NaUO₄ (space group R3̄m) by DFT (PBEsol) -> volume 13.3 A^3/atom; vs observed: volume 13.28 Å³/atom (diffraction)
C₅H₇N₃O₃ (space group P2₁/c), at 6 GPa by SevenNet-0+D3(BJ) (machine-learned potential) -> volume 7.4 A^3/atom; vs observed: C5H7N3O3 (P21/c) at ambient pressure: volume 9.69 Å³/atom (200 K, diffraction)
C₆Cl₄S₆Fe₂ (space group C2/m), at 2 GPa by rVV10 -> volume 22.2 A^3/atom
Sr₂MgNbO₆ (space group C2/m), -3% biaxial strain in the (001) plane by PET-OMat-S (machine-learned potential) -> volume 12.8 A^3/atom
Sc₂GaAl₃ (space group R3̄m) by r2SCAN+SOC -> volume 17.7 A^3/atom
Hf2ZrSiC4 (space group P3m1), P3m1 order with 20% unlike pairs by DFT (r2SCAN) -> volume 14.6 A^3/atom
thallous nitrite (space group P3₁21), -1.2% biaxial strain in the (0001) plane by DFT (PBEsol) -> volume 15.7 A^3/atom
TiWMn₄ (space group P3̄m1) by SevenNet-0 (machine-learned potential) -> volume 12.6 A^3/atom
tungsten(IV) sulfide (space group P6̄m2), at 3 GPa by r2SCAN+D3(BJ) -> volume 18.5 A^3/atom; vs observed: WS2 (R3m) at ambient pressure: volume 17.74 Å³/atom (diffraction)
Zn₃PbCd₆S₂Te₈ (space group P1) by MACE-MPA-0 (machine-learned potential) -> volume 33.1 A^3/atom
LaY₃Ag₄O₄ (space group I4mm), -1% biaxial strain in the (100) plane by MACE-MPA-0 (machine-learned potential) -> volume 19.1 A^3/atom
MnNi₅Fe₂ (space group I4/mmm), -3% biaxial strain in the (001) plane by DFT (PBEsol) -> volume 10.5 A^3/atom
TeAsI (space group P2₁/m) by rev-vdW-DF2 -> volume 32.6 A^3/atom
CuAlS2 (space group Pmn21) by CHGNet 0.3.0+D3(BJ) (machine-learned potential) -> volume 18.0 A^3/atom; vs observed: CuAlS2 (I-42d): volume 18.57 Å³/atom (diffraction)
MoFe₂B₄ (space group Immm), +1% biaxial strain in the (001) plane by DFT (r2SCAN) -> volume 8.4 A^3/atom; vs observed: unstrained MoFe2B4 (Immm): volume 8.47 Å³/atom (diffraction)
Pb₃HfTiMnO₉ (space group P3m1) by DFT (PBEsol) -> volume 12.3 A^3/atom
TlGaSTe (space group P3m1), +3% biaxial strain in the (0001) plane by vdW-DF-C09 -> volume 29.8 A^3/atom
CuAlSnSe₄ (space group I4̄) by DFT (PBEsol) -> volume 24.3 A^3/atom
Pb₃SnZnTe₅ (space group R3m) by MACE-MPA-0 (machine-learned potential) -> volume 33.3 A^3/atom
Mo3Cr5 (space group P4/mmm) by MACE-MPA-0 (machine-learned potential) -> volume 13.4 A^3/atom
LiNbFeSn (space group F4̄3m), -0.5% biaxial strain in the (001) plane by hybrid DFT (HSE06) -> volume 13.9 A^3/atom
φ-AgIn₂, +1.5% uniaxial strain along [110] by DFT (r2SCAN) -> volume 22.5 A^3/atom; vs observed: unstrained AgIn2 (I4/mcm): volume 22.17 Å³/atom (diffraction)
Nb₃ZnIn₂ (space group P4/mmm), at 3 GPa by DFT (r2SCAN) -> volume 17.9 A^3/atom
MgTcF₆ (space group R3̄), at 5 GPa by DFT (PBEsol) -> volume 11.3 A^3/atom
Au3Cu (space group Pm-3m), -1% biaxial strain in the (110) plane by DFT (r2SCAN) -> volume 16.1 A^3/atom; vs observed: unstrained Au3Cu (Pm-3m): volume 17.07 Å³/atom (diffraction)
In₂Ga₃P₅ (space group Cm) by hybrid DFT (HSE06) -> volume 22.3 A^3/atom
Pu₃Sn (space group P4mm) by MACE-MPA-0 (machine-learned potential) (remark: doubtful) -> volume 25.9 A^3/atom
Cs₂InH₅ (space group P4/mmm), +2% uniaxial strain along [110] by DFT (PBEsol) -> volume 21.1 A^3/atom
B3Al4As6P (space group Imm2) by DFT (r2SCAN) -> volume 18.4 A^3/atom
Cr₂Se₂ClI (space group Pmm2), +1% biaxial strain in the (001) plane by r2SCAN+rVV10 -> volume 24.6 A^3/atom
MnZr₃O (space group Cmcm) by hybrid DFT (HSE06) -> volume 16.0 A^3/atom
W4AuGeC2 (space group P-6m2) by HISS -> volume 13.4 A^3/atom